Calculated properties

Compound & Symmetry & Case & Functional & Remark & Result & experimental value \\
\hline
VPtSe3Te & - & I dopant on a Se site (I_{Se}) (site 3 of 3) in a sheet, with 16.7% iodine & WC & - & near-Fermi-level density of states (DOS, window half-width ≈ 0.4 eV) 0.469 states/eV per atom; electron spin polarization in an energy window around E$_{F}$ 45.32 %; total spin moment m$_{s}$ of the cell 1.922 μB; largest on-site spin moment 1.099 μB & - \\
Sr2Zn3SnGe4 & P-4m2 & neutral Ge-on-Zn antisite (5-fold site), 30-atom cell & DFT-r2SCAN & - & mean radial displacement of the defect's first coordination shell (positive outward) 0.092 Å; displacement d$_{max}$ of the most displaced host atom 0.118 Å & - \\
NaNbO$_{3}$ & R3c, rhombohedral & - & DFT-r2SCAN & - & formation enthalpy -2.74 eV per atom & NaNbO3 (orthorhombic perovskite, Pbcm): formation enthalpy = -1299 kJ/mol (powder, 298 K, oxide melt solution calorimetry with thermochemical cycle) \\
BiRhBr$_{6}$ & C2, monoclinic & sheet, 1-layer & TM & doubtful: it includes the strain energy of another functional's geometry & formation enthalpy -0.74 eV per atom & - \\
GeSi$_{7}$C$_{7}$Sn & Cm, monoclinic & neutral C monovacancy (site 5 of 7), relative to the pure elements, supercell of 48 atoms & optB88-vdW & doubtful: it includes the strain energy of another functional's geometry & formation energy E$_{f}$ 1.31 eV & - \\
In$_{5}$GaP$_{4}$Sb$_{2}$ & P3m1, trigonal & neutral In monovacancy (site 5 of 5), calculated in a cell of 36 atoms & DFT-HSE06 & doubtful & total spin moment m$_{s}$ of the cell 0.500 μB; largest on-site spin moment 0.132 μB & - \\
Y6MoO12 & R-3 & S substituting for O (next to 4 Y), 1 in 36 & DFT-r2SCAN & - & ΔE$_{sub}$ 4.66 eV & - \\
K$_{2}$MnGeF$_{6}$ & R$\bar{3}$, rhombohedral & - & DFT-HSE06 & - & computed E$_{g}$ 4.06 eV & - \\
Rh4NiZn & C2/m & - & DFT-r2SCAN & - & near-Fermi-level density of states (DOS, window half-width ≈ 0.2 eV) 1.382 states/eV per atom & - \\
MgAl2Se4 & I-42m & P substituting for Se, 1 in 20 & r²SCAN+D4 & - & total spin moment m$_{s}$ of the cell 1 μB; largest on-site spin moment 0.462 μB & - \\
Ti$_{2}$NbSb(110) & P4/mmm, tetragonal & slab thickness = 4.9 Å & DFT-r2SCAN & - & near-Fermi-level density of states (DOS, window half-width ≈ 0.2 eV) 1.037 states/eV per atom & - \\
BaNi$_{3}$(11$\bar{2}$0) & R$\bar{3}$m, rhombohedral & slab thickness = 10.2 Å & SevenNet-l3i5 (machine-learned potential) & - & E$_{surf}$ 0.83 J/m2 & - \\
Sc$_{3}$Ge$_{4}$ & Cmcm, orthorhombic & neutral Sc monovacancy (7-fold site), calculated in a cell of 42 atoms & DFT-r2SCAN & - & mean radial displacement of the defect's first coordination shell (positive outward) -0.139 Å; displacement d$_{max}$ of the most displaced host atom 0.406 Å & - \\
Y$_{2}$Cr$_{2}$C$_{3}$(010) & C2/m, monoclinic & slab thickness = 8.4 Å & DFT-PBEsol & - & E$_{surf}$ 2.36 J/m2 & - \\
FeB-type ZrGe & - & Si replacing Ge, 1/16 substitution & DFT-r2SCAN & - & near-Fermi-level density of states (DOS, window half-width ≈ 0.4 eV) 0.290 states/eV per atom & - \\
Sn$_{3}$Ge$_{8}$Si & Pmm2, orthorhombic & - & DFT-r2SCAN & - & a 4.140 Å; cell length b 4.163 Å; c 17.75 Å & - \\